Computed values

| formula | symmetry | system | theory | result | experiment |
|---|---|---|---|---|---|
| Nb2AuC | R-3m | +1.5% equibiaxial strain in (10-10) | DFT (r2SCAN) | unit cell dimension a 3.148 Å; unit-cell edge length c 21.10 Å; ρ 10.72 g/cm^3; mean nearest-neighbor separation 2.365 Å; shortest Nb nearest-neighbour distance 2.167 Å; distance from niobium to the furthest atom in its first coordination sphere 2.191 Å | - |
| Rh5Co | P4/mmm | under 1.5 GPa pressure | DFT-PBEsol | unit cell dimension a 2.655 Å; unit-cell edge length c 11.04 Å; ρ 12.24 g/cm^3; mean nearest-neighbor separation 2.601 Å; shortest Co nearest-neighbour distance 2.548 Å; distance from cobalt to the furthest atom in its first coordination sphere 2.655 Å | - |
| Ba2CaWO6 | I4/m | - | DFT (r2SCAN) | unit cell dimension a 5.937 Å; unit-cell edge length c 8.464 Å; ρ 6.619 g/cm^3; mean nearest-neighbor separation 2.145 Å | a = 5.936, c = 8.393 Å (powder X-ray diffraction) |
| Ge6SSe4Te | P3m1 | - | DFT-PBEsol | unit cell dimension a 3.936 Å; unit-cell edge length c 19.83 Å; ρ 5.688 g/cm^3; mean nearest-neighbor separation 2.672 Å | - |